According to Tersoff (force field), 8H-carborundum (relaxed from P63mc polymorph 1) has a volume of 9.8 Å³/atom. As measured, it has a volume of 10.34 Å³/atom (8-layer polytype, diffraction).